DFT results

[DFT-PBEsol] WC-type NbN: lattice constant a = 2.929 Å, lattice constant c = 2.851 Å, density = 8.380 g/cm³, mean distance to the nearest neighbour = 2.212 Å, shortest distance between two atoms = 2.212 Å; vs expt.: a = 2.94, c = 2.79 Å (diffraction); NbN (NaCl type, Fm-3m): density = 8.4 g/cm³
[mBJ] Y3AlN4 in P-43m, neutral F in an interstitial position (F_i), 32-atom simulation cell: calculated widest gap near the Fermi level = 2.578 eV, calculated gap between filled and empty levels = 0.000 eV
[DFT-PBE] NbWS3Te in P3m1, Cl atom occupying a S lattice site (ClS) (site 2 of 3), 1-in-12 replacement (remark: doubtful: it includes the strain energy of another functional's geometry): substitution energy = -0.72 eV
[DFT (LDA)] hexagonal ZnSe(10-10), film thickness 3.5 Å: ionization energy = 5.92 eV; vs expt.: ZnSe (F-43m): ionisation energy = 6.76 eV